compound	symmetry	system	method	remark	result	measured
Nb2 O6 Sr1 Ta1	Amm2	-	DFT-PBE	-	formation energy -2.27 eV/atom	-
α-Ti	-	+1.5% [0001] uniaxial strain	PET-OMAD-S (machine-learned potential)	-	lowest optical phonon at the zone centre (negative if imaginary) 128.4 cm⁻¹	-
MgZn3Te4	Cm	-	PBE+D3(BJ)	-	mean electron effective mass 0.10 m_e	-
wurtzite InAs	-	-	DFT-PBEsol	without LO-TO splitting	highest zone-center phonon frequency 212 cm-1	InAs (P63mc): highest zone-centre phonon = 217.2 cm⁻¹ (nanostructure, 78 K, Raman scattering)
Ba2 O9 Sr1 Ti3	Pm	-	WC	doubtful: it includes the strain energy of another functional's geometry	formation energy -3.40 eV/atom	-
V3WS4Se4	P-6m2	-	DFT-PBE	-	density of states within about 0.4 eV of the Fermi level 0.349 states/eV per atom; spin polarisation near the Fermi level -13.92 %; largest spin moment on one atom 1.016 μB	-
Ag3 Ni3 Sn2	Pmm2	+0.8% [001] uniaxial strain	MACE-MPA-0 (machine-learned potential)	-	energy relative to the unstrained cell 0.117 meV/atom; uniaxial stress, positive in tension 0.286 GPa	-
Al1 As1 Ga1 Sb1	R3m	[1-100], [11-20] shear strain component = +4.5%	HSE06@PBE	-	calculated smallest direct gap 0.824 eV	-
ordered Cd0.5Zn0.5O	Cm	-	DFT-PBEsol	-	mean distance from the Cd site to its 4 nearest neighbours 2.170 Å	-
Ba3 O9 Sn2 Zr1	P-3m1	-	SevenNet-l3i5 (machine-learned potential)	-	elastic constant C44 90.71 GPa	-
rock-salt KF	-	-	DFT-PBE	-	mean electron effective mass 0.55 m_e	-
Al2 Hf1 O6 Pb1	P4/mmm	under 6 GPa	mBJ	-	mean electron effective mass 0.63 m_e	-
Hf1 O6 Pb2 Ti1	Amm2	-	SevenNet-0 (machine-learned potential)	without LO-TO splitting	highest zone-center phonon frequency 683 cm-1	-
ordered Sn0.5Si0.5O2	P-3m1	-	MACE-MPA-0+D3(BJ) (machine-learned potential)	-	formation energy -2.00 eV/atom	-
Re1 Se1 Te1	-	isolated sheet	DFT-PBE	-	lowest optical phonon at the zone centre (negative if imaginary) 136.5 cm⁻¹	-
Al1 Ru1	Pm-3m	fixed NiAl cell	SevenNet-l3i5 (machine-learned potential)	-	bulk modulus 313 GPa	unstrained Al1 Ru1 (Pm-3m): bulk modulus = 208 GPa
Ti4TeSe3	P-6m2	-	SevenNet-0 (machine-learned potential)	-	bulk modulus 86 GPa	-
Fe1 Ni1 O4	-	isolated sheet	DFT (LDA)	-	density of states within about 0.2 eV of the Fermi level 0.392 states/eV per atom; spin polarisation near the Fermi level -99.84 %; largest spin moment on one atom 1.804 μB	-
Ga1 In1 N1 Sb1	Cm	-	rVV10	-	volume 21.6 Å³/atom	-
Al1 B5 N3 P3	Cm	-	PET-OMAD-S+D3(BJ) (machine-learned potential)	-	shear modulus (Hill average) 65.04 GPa; Young's modulus (Hill average) 163.8 GPa; Poisson's ratio (Hill average) 0.259; longitudinal speed of sound in a polycrystal 8.841 km/s; transverse speed of sound in a polycrystal 5.040 km/s; elastic Debye temperature 735.2 K	-
SnSi2	I4/mmm	-	DFT-r2SCAN	doubtful: it includes the strain energy of another functional's geometry	energy relative to the I-4m2 structure 430.7 meV/atom	-
Cu1 Pd1 Pt1 Sn1	F-43m	under 5 GPa	DFT-PBEsol	-	volume 14.9 Å³/atom	-
Ba3 O9 Sn2 Ta1	P4/mmm	-	MACE-MPA-0 (machine-learned potential)	-	volume 14.8 Å³/atom	-
Ru	Fm-3m	-	DFT (LDA)	-	density 12.73 g/cm³; mean distance to the nearest neighbour 2.651 Å; lattice constant a 3.750 Å; mean distance from the Ru site to its 12 nearest neighbours 2.651 Å	Ru (hexagonal close packed, P63/mmc): density = 12.2 g/cm³